Calculated properties

## SrNiBr6 (space group R-3m), in the unit cell of RaNiBr6
r²SCAN results
remark: without LO-TO splitting
highest Γ-point phonon frequency: 252 1/cm

## MgO (magnesium oxide) (space group P6_3/m)
evGW0@PBEsol results
computed band gap: 5.84 eV
experiment: MgO (magnesia, Fm-3m): band gap 7.8 eV

## CsInO2 (space group R-3m)
r2SCAN+D4 results
static dielectric constant κ: 13.3

## FrNa2TaO4 (space group I-42m)
MS1 results
computed band gap: 3.88 eV

## V2AuC (space group R-3m)
r²SCAN results
DOS near EF (about ±0.2 eV): 0.595 states/eV per atom
Fermi velocity averaged over the Fermi surface: 3.495 10⁵ m/s
orientationally averaged unscreened plasma frequency: 4.345 eV
unscreened plasma energy in the basal plane: 4.715 eV
Drude plasma frequency for light polarized along c: 3.486 eV
directionally averaged resistivity–mean free path product: 11.18 10⁻¹⁶ Ω m²

## Ag2B2TeSe3 (space group C2)
r²SCAN results
remark: doubtful: the cell and its end members may not have kept one structure
mixing enthalpy with respect to I-42d AgBSe2 and I-42d AgBTe2: 7.090 meV per atom

## Ga3AlBSb5 (space group R3m)
PET-MAD-S 1.6 (machine-learned potential) results
bulk modulus B: 56 GPa

## C40 molybdenum disilicide
B1WC results
computed minimum vertical band gap: 1.296 eV

## AgInSe2 (space group R-3m), -1.5% biaxial strain in the (11-20) plane
r²SCAN results
lattice strain Δd/d0 of the (11-20) planes: 1.377 %

## LaTeSe2O (space group P4/nmm)
LDA+U results
atomic volume: 22.6 Å^3/atom

## NiSnO3 (space group R-3), -0.75% uniaxial strain along [11-20]
GGA-PBEsol results
atomic volume: 11.0 Å^3/atom

## Ba2TlInSb2 (space group Cm)
HSE results
remark: doubtful: it includes the strain energy of another functional's geometry
mixing enthalpy with respect to P63mc BaTlSb and P63mc BaInSb: 1.179 meV per atom

## K2Na2SeTe (space group P4mm)
GGA-PBEsol results
electron band mass: 0.23 m_0

## CdTe (cadmium telluride), at p = 1 GPa
r²SCAN results
remark: without LO-TO splitting
highest Γ-point phonon frequency: 143 1/cm
experiment: CdTe (F-43m) at ambient pressure: highest zone-centre phonon 141 cm⁻¹ (Raman scattering)

## HfTi5N6 (space group P-6m2)
optB86b-vdW results
atomic volume: 9.8 Å^3/atom

## BaPtO3 (barium platinate) (space group Cmcm)
GGA-PBEsol results
Debye temperature from elastic wave velocities: 363.8 K

## Cd2Be3S3Se2 (space group Imm2)
evGW0@PBEsol results
computed minimum vertical band gap: 2.910 eV

## Ti3GeO8 (space group Pmmm)
rigid-ion Morse (force field) results
atomic volume: 10.2 Å^3/atom

## MgIn2SiN4 (space group I-42m)
GGA-PBEsol results
remark: without LO-TO splitting
highest Γ-point phonon frequency: 759 1/cm

## α-cristobalite-like carbon dioxide
PET-OMat-S (machine-learned potential) results
atomic volume: 7.8 Å^3/atom
experiment: CO2 (Pa-3): volume 14.82 Å³/atom (150 K, diffraction)

## Heusler HfPd2Sn, +0.8% (001) biaxial strain
SevenNet-l3i5 (machine-learned potential) results
atomic volume: 18.1 Å^3/atom

## KBC (space group P-6m2)
GGA-PBEsol results
elastic constant C44: 49.03 GPa
Poisson's ratio (Hill): 0.185
polycrystalline P-wave velocity: 9.235 km/s
shear sound speed (polycrystalline): 5.739 km/s
Debye temperature from elastic wave velocities: 839.8 K

## HgZn5S4Te2 (space group R3), +1.5% shear strain between [11-20] and [0001]
PET-OMAD-S (machine-learned potential) results
remark: without LO-TO splitting
highest Γ-point phonon frequency: 316 1/cm

## NbTiGe (space group I4/mmm)
SOGGA11 results
formation energy per atom: -0.56 eV atom⁻¹

## Li2InAlS4 (space group I-42m)
PET-MAD-S 1.6 (machine-learned potential) results
elastic constant C44: 25.35 GPa
largest normal-mode wavenumber at the simulation cell's Brillouin-zone center: 453.5 1/cm
Poisson's ratio (Hill): 0.297
polycrystalline P-wave velocity: 5.208 km/s
shear sound speed (polycrystalline): 2.799 km/s
Debye temperature from elastic wave velocities: 336.8 K

## La2SeF2Cl2 (space group R-3m)
r2SCAN+D4 results
direction-averaged hole mass mh (harmonic mean): 1.001 m_0

## Ga2Al5As5Bi2 (space group R3m)
HSE results
DOS near EF (about ±0.4 eV): 0.039 states/eV per atom

## NbTiRuC (space group P-6m2)
r2SCAN+SOC results
atomic volume: 13.2 Å^3/atom

## Cs2ZnF5 (space group P4/mmm)
HSE results
atomic volume: 21.9 Å^3/atom

## FePd2Cu (space group P4/mmm), +1.5% strain applied along the [001] axis
HISS results
remark: doubtful: it relaxed to a cell whose proportions differ from the given one's by over 8%
DOS near EF (about ±0.2 eV): 0.201 states/eV per atom
spin polarization ratio near the Fermi energy: -9.37 %
largest on-site spin moment: 3.639 Bohr magnetons
σ (uniaxial, tension positive): 3.904 GPa

## Fe2RuZn3 (space group P4/mmm), in the unit cell of Fe2RuAl3
GGA-PBEsol results
wavenumber of the lowest-lying optical phonon at the Brillouin zone centre (negative if imaginary): 132.2 1/cm

## Ti8PbGe3 (space group Imm2)
TM results
DOS near EF (about ±0.4 eV): 0.825 states/eV per atom